Computed values

Be₂Hg₂SeTe₃ in P3m1, #156 by HSE → calculated Eg (direct) 0.467 eV
BMn₆Si₂ in P-62m, #189, no spin by rMS-RPBEl → calculated bandgap 0.00 eV
rock-salt LuBi in Fm-3m by GGA-PBEsol → mass per unit volume 11.06 g/cm^3, mean NN distance 3.066 Å, unit-cell parameter a 6.132 Å, average Lu-site bond length (6 nearest neighbors) 3.066 Å [measured: a = 6.16 Å]
Ag₃Cd₃Mg₂ in P-6m2, #187, +0.8% uniaxial strain along [1-100] by r²SCAN → ⟨ε⊥⟩ -0.210 %
InNi₄ in Imma, #74 by GGA-PBEsol → density of states within about 0.2 eV of the Fermi energy 1.097 states/eV per atom, spin polarization ratio near the Fermi energy -33.11 %, largest atomic spin magnetic moment 0.293 Bohr magnetons
BiSbTe₃, 2D slab by GGA-PBEsol → E_vac − E_VBM 5.14 eV
L12 Pt₃Ti, -3% uniaxial strain along [110] by WC → reflectance at 589 nm 61.08 %, refractive index at a wavelength of 589 nm 5.404, absorption index k at 589 nm 3.812, refractive index at a wavelength of 193 nm 1.365, absorption index k at 193 nm 1.849
MnPd₄Sc₅ in P4/mmm, #123, spins ferromagnetic by r²SCAN → magnetic moment per atom 0.33 μB/atom